Within DFT (r2SCAN), Al substituting for Ga (4-fold site) in Sr2Ni4Ga3Sn in C222 (1 in 9) is found to have a density of states N(E) averaged over approximately E_F ± 0.4 eV of 0.577 states/eV per atom. manganese oxide (Mn5O8) in No. 166 was studied in MS-PBEl, where its density of states N(E) averaged over approximately E_F ± 0.4 eV equals 0.283 states/eV per atom, its spin polarisation near the Fermi level equals -35.90 % and its maximum local spin moment equals 3.897 Bohr magnetons. Experimentally, Mn5O8 (C2/m) has an ordered moment of 3.8 μB (for Mn, 9 K, neutron powder diffraction). Within r²SCAN+D3(BJ)-ATM, the neutral H interstitial in V-Au compound VAu4 in No. 69 (supercell of 30 atoms) is found to have a density of states N(E) averaged over approximately E_F ± 0.4 eV of 0.424 states/eV per atom, a spin polarisation near the Fermi level of -0.47 %, a M_tot per cell of 0.117 Bohr magnetons and a maximum local spin moment of 2.074 Bohr magnetons. Within hybrid DFT (HSE06), a neutral Y vacancy (next to 3 Ca, 12 Mg and 1 Y) in CaMg8Y3 in P3m1 (36-atom cell) is found to have a density of states N(E) averaged over approximately E_F ± 0.4 eV of 0.714 states/eV per atom. Within DFT (r2SCAN), cesium rubidium cadmium antimonide (CsRbCd2Sb2) in No. 99 is found to have a density of states N(E) averaged over approximately E_F ± 0.4 eV of 0.120 states/eV per atom, a shear modulus (VRH average) of 10.07 GPa, a Hill-averaged Young's modulus of 25.76 GPa, an elastic stiffness coefficient c11 of 43.24 GPa, an elastic stiffness coefficient c12 of 11.04 GPa and an elastic stiffness coefficient c13 of 11.60 GPa. Within r²SCAN+rVV10, a neutral Ni vacancy (site 1 of 2) in Ni2AuCu in I-4m2 (32-atom cell) is found to have a density of states N(E) averaged over approximately E_F ± 0.4 eV of 0.844 states/eV per atom, a spin polarisation near the Fermi level of -61.30 %, a M_tot per cell of 9.145 Bohr magnetons and a maximum local spin moment of 0.735 Bohr magnetons. Within DFT (r2SCAN), Hf3ZrTa2W2Si4 in No. 6 is found to have a density of states N(E) averaged over approximately E_F ± 0.4 eV of 0.249 states/eV per atom and an E_mix (ref. Hf2TaWSi2 and Zr2TaWSi2, both Pmn21) of 0.390 meV/atom. Within hybrid DFT (HSE06), a neutral Pd-on-Mn antisite in L12 MnPd3 in Pm-3m (32-atom cell) is found to have a density of states N(E) averaged over approximately E_F ± 0.4 eV of 0.417 states/eV per atom and a maximum local spin moment of 4.500 Bohr magnetons. A Mg-for-W substitution in β-WP2 (site fraction 1/12) was studied in DFT (r2SCAN), where its density of states N(E) averaged over approximately E_F ± 0.4 eV equals 0.207 states/eV per atom. Within DFT-PBEsol, the neutral H interstitial in calcium yttrium selenide (Ca6YSe8) in No. 225 (supercell of 30 atoms) is found to have a density of states N(E) averaged over approximately E_F ± 0.4 eV of 0.277 states/eV per atom. A Cu-for-Ag substitution in Zr-Ni-Ag compound ZrNi4Ag in No. 216 (site fraction 1/4) was studied in hybrid DFT (HSE06), where its density of states N(E) averaged over approximately E_F ± 0.4 eV equals 0.413 states/eV per atom. Within r²SCAN+rVV10, a neutral Ni vacancy (next to 8 Ir and 4 Ni) in Ir4Ni5 in I4/mmm (27-atom cell) is found to have a density of states N(E) averaged over approximately E_F ± 0.4 eV of 1.333 states/eV per atom. Within rVV10, an Y-for-Hf substitution (next to 3 S and 3 Se) in Hf4S4SeTe3 in No. 156 (site fraction 1/12) is found to have a density of states N(E) averaged over approximately E_F ± 0.4 eV of 0.246 states/eV per atom. Within DFT (r2SCAN), a vanadium-for-Nb substitution in Ti-Nb-Rh compound Ti4Nb4Rh in No. 139 (site fraction 1/12) is found to have a density of states N(E) averaged over approximately E_F ± 0.4 eV of 1.294 states/eV per atom. A Fe-for-Co substitution in cobalt platinum oxide (CoPtO4) in No. 109 (site fraction 1/4) was studied in HISS, where its density of states N(E) averaged over approximately E_F ± 0.4 eV equals 0.051 states/eV per atom, its spin polarisation near the Fermi level equals -93.82 %, its M_tot per cell equals 5 Bohr magnetons and its maximum local spin moment equals 1.766 Bohr magnetons. A neutral Cu vacancy (next to 6 Co and 6 Cu) in RuCo3Cu2 in Amm2 (36-atom cell) was studied in GAM, where its density of states N(E) averaged over approximately E_F ± 0.4 eV equals 1.002 states/eV per atom, its spin polarisation near the Fermi level equals -40.40 %, its M_tot per cell equals 34.6 Bohr magnetons and its maximum local spin moment equals 1.860 Bohr magnetons.